Calculated properties

LDA predicts that CaCo2O4 (space group Cmcm) (biaxial ε∥ = -0.75%, (001) plane) has a volume of 8.9 Å³ per atom.
PET-OMAD-S (machine-learned potential) predicts that a two-dimensional crystal of Al2SeS has a formation energy of -0.75 eV per atom.
PBE gives VO (space group I-4m2) (in the FeO lattice) a density of states within about 0.4 eV of the Fermi level of 0.853 states/eV per atom and a largest spin moment on one atom of 1.380 μB.
r2SCAN predicts that A15 Nb3Si has a density of states within about 0.2 eV of the Fermi level of 1.263 states/eV per atom.
rev-vdW-DF2 gives PtPdS4 (space group P21/c) a formation energy of -0.39 eV per atom.
PBE gives Ba3Ca3InBiO2 (space group P-4m2) (remark: without LO-TO splitting) a highest zone-center phonon of 345 cm⁻¹.
PBE+D3(BJ) gives PbBi6Te10 (space group R-3m) (biaxial ε∥ = -2.25%, (0001) plane) an energy relative to the unstrained cell of 7.415 meV/atom and a mean in-plane stress, positive in tension of -1.542 GPa.
PBEsol gives GeSi3O8 (space group C2) (at a pressure of 16 GPa) a lattice constant a of 6.353 Å, a lattice constant b of 6.265 Å, a lattice constant c of 6.087 Å, a density of 3.905 g/cm³, a mean distance to the nearest neighbour of 1.622 Å and a shortest distance from Si to its first shell of neighbours of 1.607 Å.
SevenNet-l3i5 (machine-learned potential) predicts that ScAlO3 (space group R3) has a volume of 10.6 Å³ per atom. As measured, ScAlO3 (Pnma) has a volume of 9.30 Å³/atom (283 K, diffraction).
LDA predicts that MoWSe4 (space group P-6m2) has a formation energy of -0.67 eV per atom.
PBEsol gives Cs2LuAgI6 (space group Fm-3m) (applied [110]–[001] shear of +2.25%) a computed band gap of 1.94 eV.
PBEsol predicts that rocksalt TiN (space group Fm-3m) (under uniaxial strain of +1.5% in the [111] direction) has a lattice constant a of 4.215 Å, a density of 5.491 g/cm³, a mean distance to the nearest neighbour of 2.107 Å, a shortest distance from Ti to its first shell of neighbours of 2.107 Å, a longest distance from Ti to its first shell of neighbours of 2.107 Å and a mean transverse strain of -0.378 %. In the lab, unstrained TiN (face-centred cubic, Fm-3m) shows a density of 5.43 g/cm³. In the lab, unstrained TiN (rock salt, Fm-3m) shows a = 4.24 Å (300 K).
PBEsol predicts that TiHf2C2N (space group I4mm) (under uniaxial strain of -1.5% in the [110] direction) has a mean transverse strain of 0.255 %.
PBE gives alpha-Pt2Si (biaxial ε∥ = +2.4%, (110) plane) a volume of 16.4 Å³ per atom. As measured, unstrained Pt2Si (I4/mmm) has a volume of 15.49 Å³/atom (diffraction).
HSE06@PBE predicts that SiO2 (space group Imma) (+1.6% biaxial strain in the (100) plane) has a computed smallest direct gap of 7.078 eV. Experimentally, unstrained SiO2 (P42/mnm) has an optical gap of 8.75 eV (single crystal, 290 K, optical absorption threshold).
PBE gives GePbCSn (space group P-4m2) (biaxial ε∥ = -2.4%, (001) plane) (remark: doubtful) a density of states within about 0.2 eV of the Fermi level of 0.220 states/eV per atom and an energy relative to the unstrained cell of 6.914 meV/atom.
r2SCAN gives Al4SbAs3 (space group P-43m) a computed band gap of 1.12 eV.
HSE06@PBE gives InAl3Sb4 (space group Pmm2) (biaxial ε∥ = -0.75%, (100) plane) a computed smallest direct gap of 1.439 eV.
PBE predicts that Hf2TiNb2N5 (space group I4mm) has a formation energy of -1.46 eV per atom.
HSE06 gives wurtzite InN (space group P63mc) a computed smallest direct gap of 0.724 eV. Measurements on InN (P63mc) find a band gap of 0.7 eV (photoluminescence).
LDA predicts that Hg11Ga4P4Cl16 (space group C2/m) (+2% uniaxial strain along [001]) has an energy relative to the unstrained cell of 0.797 meV/atom and a uniaxial stress, positive in tension of 0.483 GPa.
PET-OMat-S (machine-learned potential) predicts that rocksalt NbN has a volume of 11.1 Å³ per atom. Experimentally, NbN (Fm-3m) has a volume of 10.50 Å³/atom (diffraction).
PBEsol gives Cd4S3Se (space group P3m1) a lowest optical phonon at the zone centre (negative if imaginary) of 32.07 cm⁻¹.
PET-OMAD-S (machine-learned potential) gives NaTlSb2Te4 (space group C2/m) a lowest optical phonon at the zone centre (negative if imaginary) of 45.32 cm⁻¹.